{"compound": "Ir2CoNi5Si8 (iridium cobalt nickel silicide)", "space_group": "Pm", "system": "uniaxial strain ε = +2% along [010]", "method": "GFN1-xTB (tight binding)", "remark": "doubtful: it relaxed to a cell whose proportions differ from the given one's by over 8%", "mean atomic volume [Å^3/atom]": 14.1}
{"compound": "SrCaRu2O6 (strontium calcium ruthenium oxide)", "space_group": "I-42m", "system": "uniaxial strain ε = +1% along [100]", "method": "r2SCAN", "mean atomic volume [Å^3/atom]": 11.9}
{"compound": "TiGeSiO6", "space_group": "P2", "system": "uniaxial strain ε = -3.6% along [001]", "method": "PBEsol", "calculated minimum vertical band gap [eV]": 4.272}
{"compound": "YNb", "space_group": "P-6m2", "method": "PBEsol", "ΔHf [eV per atom]": 0.49}
{"compound": "NaNbO3 (sodium niobium oxide)", "space_group": "R3m", "method": "SCAN", "remark": "doubtful: it includes the strain energy of another functional's geometry", "total-energy difference E − E_Pm-3m [meV/atom]": -10.83}
{"compound": "CdI2-type PtSe2", "method": "vdW-DF-cx", "mean atomic volume [Å^3/atom]": 20.8, "experimental value": "volume 20.18 Å³/atom (diffraction)"}
{"compound": "YPdC2", "space_group": "Amm2", "method": "RPBE", "calculated band gap [eV]": 0.00}
{"compound": "ordered Ga0.5Al0.5N", "space_group": "P3m1", "method": "HSE06@PBE", "calculated minimum vertical band gap [eV]": 4.403}
{"compound": "ordered AlP0.5As0.5", "space_group": "R3m", "system": "uniaxial strain ε = +1.5% along [0001]", "method": "PET-OMAD-S (machine-learned potential)", "strain-induced change in total energy [meV/atom]": 1.933, "axial stress under uniaxial loading (tensile positive) [GPa]": 1.892}
{"compound": "Cs3HI2", "space_group": "P4/mmm", "method": "PBE+D3(BJ)", "hole effective mass mh* harmonically averaged over directions [m_e]": 2.228}
{"compound": "Nb5N6 (niobium nitride)", "space_group": "P63/mcm", "system": "uniaxial strain ε = +3.6% along [11-20]", "method": "PBEsol", "strain-induced change in total energy [meV/atom]": 18.01, "axial stress under uniaxial loading (tensile positive) [GPa]": 14.64}
{"compound": "orthorhombic ZnGeN2", "method": "r2SCAN", "ΔHf [eV per atom]": -0.33}